Calculated properties

According to MVS, a (100)-oriented Al$_{2}$CuNiRu surface in I4mm (8.9 Å film) has a near-Fermi-level density of states (DOS, window half-width ≈ 0.2 eV) of 0.491 states/eV per atom.
According to DFT (r2SCAN), a neutral In vacancy (site 3 of 4) in In6N5As in Cm (36-atom cell) has a calculated largest E$_{g}$ near the Fermi energy of 0.203 eV and a calculated energy gap between occupied and unoccupied states of 0.000 eV.
According to DFT (r2SCAN), the (10-10) surface of Y3CoAl3Sn2 in P-62m (6.2 Å film) (remark: doubtful) has a near-Fermi-level density of states (DOS, window half-width ≈ 0.2 eV) of 0.674 states/eV per atom.
At the rVV10 level, the In$_{\mathrm{Sb}}$ defect (5-fold site) in orthorhombic Sb$_{2}$S$_{3}$ (1 in 16) shows an energy of substitution of -0.16 eV.
At the DFT (r2SCAN) level, a (11-20)-oriented Ga$_{3}$InN$_{2}$As$_{2}$ surface in R3m (3.6 Å film) shows an electron affinity (EA) of 3.63 eV.
According to r2SCAN+D3(BJ)-ATM, the Cu$_{\mathrm{i}}^{×}$ defect in ZrBa$_{2}$GeO$_{6}$ in Fm-3m (40-atom cell) has a calculated largest E$_{g}$ near the Fermi energy of 2.732 eV and a calculated energy gap between occupied and unoccupied states of 0.000 eV.
At the hybrid DFT (HSE06) level, the Ca$_{\mathrm{Mg}}$ defect in CuAuMgO$_{4}$ in Imma (1 in 4) (remark: doubtful: it includes the strain energy of another functional's geometry) shows an energy of substitution of -0.78 eV.
At the MS0 level, NpO$_{2}$F$_{2}$ in R-3m shows a largest local spin magnetic moment μ$_{spin}$ of 1.068 Bohr magnetons.
According to DFT (r2SCAN), a (001)-oriented Ni$_{2}$Fe surface in Cmcm (8.7 Å film) has a work function φ of 4.71 eV.
According to RS-DDH, the Lu$_{\mathrm{La}}$ defect in AlY$_{2}$LaO$_{6}$ in Pmn2$_{1}$ (1 in 4) has a calculated largest E$_{g}$ near the Fermi energy of 5.739 eV and a calculated energy gap between occupied and unoccupied states of 5.739 eV.
According to sX-LDA, the (11-20) surface of NaCd4P3 in R-3m (10.8 Å film) has a calculated VBM–CBM gap of 0.38 eV. In the lab, NaCd4P3 (R-3m) shows a band gap of 1.0 eV (nanostructure, diffuse reflectance).
According to PET-OMAD-S (machine-learned potential), a (110)-oriented Al$_{3}$CuPd$_{4}$ surface in P4/mmm (8.6 Å film) has a γ$_{surf}$ of 1.30 J m⁻².
According to mTASK, Cd$_{4}$As$_{5}$P$_{3}$ in P1 (remark: doubtful) has an effective mass of electrons of 0.30 m0.
According to DFT (LDA), the P$_{\mathrm{In}}^{×}$ defect (site 2 of 2) in Ga$_{2}$In$_{4}$P$_{3}$Sb$_{3}$ in C2 (24-atom cell, from the pure elements) (remark: doubtful: it includes the strain energy of another functional's geometry) has a formation energy of 1.94 eV.
According to DFT (r2SCAN), Cl substituting for Pt in pyrite PtN2 (1 in 8) has a unit-cell edge length a of 4.900 Å, an avg. dopant–NN distance (6 neighbors) of 2.307 Å and a relative change in volume per atom of 4.557 %.
According to PET-OMat-S (machine-learned potential), a (010)-oriented CoIr$_{2}$Sc$_{3}$ surface in Cmmm (6.7 Å film) has a γ$_{surf}$ of 1.72 J m⁻².